DFT results

crystal, symmetry, system, theory, mean atomic volume [Å³/atom], lab value
monoclinic Sc3In3AlN7, "Cm, #8", -, PBEsol, 11.4, -
monoclinic PbSi7, "Cm, #8", -, PBEsol, 22.0, -
hexagonal Mo3InTe3, "P63/m, #176", -, PBE, 26.5, -
orthorhombic LiBiWO6, "Imma, #74", -, PBEsol, 15.9, -
In3GaTe2Se2, P3m1, +0.8% biaxial strain in the (0001) plane, PET-OMAD-S+D3(BJ) (machine-learned potential), 29.2, -
ScNi6AsP3, P-6m2, -1.2% uniaxial strain along [0001], rev-vdW-DF2, 12.4, -
monoclinic Mg3Zn5S4Se4, "Pm, #6", uniaxially strained by -1.5% along [010], PBEsol, 21.9, -
orthorhombic TiNiAl2, "Pmc21, #26", ε_biax = +3% in the (100) plane, PET-MAD-S 1.6 (machine-learned potential), 14.7, -
Y3Pd4, R-3, +1.5% uniaxial strain along [0001], PET-MAD-S 1.6 (machine-learned potential), 20.8, -
hexagonal TiTa8AlC6, "P-6m2, #187", -, PBE, 13.1, -
trigonal CoCu2, "P-3m1, #164", -, WC, 11.1, -
trigonal NbMoS3Se, "P3m1, #156", -, LDA, 18.2, -
monoclinic In3PAsSb, "Cm, #8", ε_biax = -2.4% in the (001) plane, PBEsol, 29.1, -
trigonal In3AlSb4, "P3m1, #156", -, PBE, 34.9, -
orthorhombic Sc3Al2N5, "Immm, #71", ε_biax = -0.5% in the (001) plane, PET-OMat-S (machine-learned potential), 10.4, -
cubic ZrO2, -, -, PBEsol, 10.8, volume 10.99 Å³/atom (diffraction)
WMo3SeTe7, Pm, +2.4% biaxial strain in the (001) plane, rev-vdW-DF2, 25.5, -
orthorhombic HfGe2SiO8, "Immm, #71", -, PET-MAD-S 1.6 (machine-learned potential), 9.8, -
trigonal Ge2Sn9C, "P3m1, #156", -, PET-MAD-S 1.6 (machine-learned potential), 30.6, -
NaO4I, I41/a, -, LDA, 12.8, volume 14.18 Å³/atom (diffraction)
monoclinic TaVO5, "C2/m, #12", ε_biax = +2% in the (001) plane, PET-OMat-S (machine-learned potential), 17.1, unstrained TaVO5 (Pnma): volume 16.19 Å³/atom (diffraction)
tetragonal MgLa6Al, "P4/mmm, #123", -, r2SCAN+D3(BJ)-ATM, 31.7, -
hexagonal GeS2, "P6222, #180", -, LDA, 27.4, GeS2 (I-42d): volume 22.88 Å³/atom (diffraction)
rhombohedral KYO2, "R-3m, #166", -, PBEsol, 15.7, -